Computed values

GAM predicts that post-perovskite IrCaO3 (110) (thickness t = 9.0 Å) has a computed E_g of 0.00 eV. Experiment gives bulk IrCaO3 (post-perovskite, Cmcm) a band gap of 0.34 eV (resistivity).

DFT (r2SCAN) predicts that a neutral Ir vacancy in Fe6IrGa (R-3m) (32-atom cell) has an average outward relaxation of the first-neighbor shell around the defect of -0.127 angstrom and a maximum atomic displacement in the host lattice of 0.130 angstrom.

DFT (LDA) predicts that ordered Mg0.2Cd0.8S (R3m) (remark: doubtful: it includes the strain energy of another functional's geometry) has an E_f of -0.86 eV per atom.

DFT (PBEsol) gives Ga2Pd5Ba (Immm) a DOS near E_F (about ±0.4 eV) of 0.323 states/eV per atom.